- MgTe (space group F$\bar{4}$3m): PET-OMAD-S (machine-learned potential) volume 33 Å³/atom; vs measured: MgTe (P63mc): volume = 33.00 Å³/atom (diffraction)